DFT results

Formula, Symmetry, System, Theory, Result, experimental value
AgNbO3, Pm-3m, -, r²SCAN, lattice parameter along the a axis 3.961 angstrom; mass per unit volume 6.647 g/cm^3; mean nearest-neighbor separation 2.145 angstrom; shortest Ag nearest-neighbor distance 2.801 angstrom, "a = 3.96 Å (cubic Pm-3m, 903 K); AgNbO3 (perovskite type): density = 6.782 g/cm³ (X-ray cell volume)"
TaNbN2, Pmm2, under 15 GPa, LDA, lattice parameter along the a axis 2.820 angstrom; b 2.879 angstrom; c-axis lattice parameter 4.983 angstrom; mass per unit volume 12.39 g/cm^3; mean nearest-neighbor separation 2.173 angstrom; distance from nitrogen to the closest atom in its first coordination shell 2.166 angstrom, -
HfTiMoN3, P3m1, "(11-20) biaxial strain, ε = -4.5%", PBEsol, lattice parameter along the a axis 3.017 angstrom; c-axis lattice parameter 7.177 angstrom; mass per unit volume 10.15 g/cm^3; mean nearest-neighbor separation 2.054 angstrom; distance from hafnium to the closest atom in its first coordination shell 2.106 angstrom; largest Hf–ligand distance in the first coordination shell 2.247 angstrom, -
WGeSi, I4mm, "(001) biaxial strain, ε = -2%", PBEsol, lattice parameter along the a axis 3.188 angstrom; c-axis lattice parameter 8.076 angstrom; mass per unit volume 11.52 g/cm^3; mean nearest-neighbor separation 2.607 angstrom; distance from tungsten to the closest atom in its first coordination shell 2.592 angstrom; largest W–ligand distance in the first coordination shell 2.759 angstrom, -
NiPS3, C2/m, -1% strain applied along the [100] axis, PBE+D3(BJ), lattice parameter along the a axis 5.691 angstrom; b 9.987 angstrom; c-axis lattice parameter 6.445 angstrom; mass per unit volume 3.519 g/cm^3; mean nearest-neighbor separation 2.108 angstrom; distance from sulfur to the closest atom in its first coordination shell 2.036 angstrom, "NiPS3 (monoclinic layered, C2/m): a = 5.815, b = 10.087, c = 6.627 Å (powder XRD, on the paper's own axes)"
AlYO3, P3m1, under 4.5 GPa, r²SCAN, lattice parameter along the a axis 3.295 angstrom; c-axis lattice parameter 6.155 angstrom; mass per unit volume 4.704 g/cm^3; mean nearest-neighbor separation 1.956 angstrom; average nearest-neighbor distance at the 6-coordinate Y site 2.220 angstrom, "AlYO3 (orthorhombic, Pnma): density = 5.35 g/cm³ (single crystal, undoped)"
CdZnSn2O6, R3, "(0001) biaxial strain, ε = -1%", PBE, lattice parameter along the a axis 5.424 angstrom; c-axis lattice parameter 14.84 angstrom; mass per unit volume 6.737 g/cm^3; mean nearest-neighbor separation 2.080 angstrom; distance from cadmium to the closest atom in its first coordination shell 2.224 angstrom; largest Cd–ligand distance in the first coordination shell 2.487 angstrom, -
PbSi5Ge6, P3m1, -2% strain applied along the [0001] axis, PBE, lattice parameter along the a axis 4.050 angstrom; c-axis lattice parameter 19.73 angstrom; mass per unit volume 4.641 g/cm^3; mean nearest-neighbor separation 2.431 angstrom; distance from germanium to the closest atom in its first coordination shell 2.383 angstrom; largest Ge–ligand distance in the first coordination shell 2.736 angstrom, -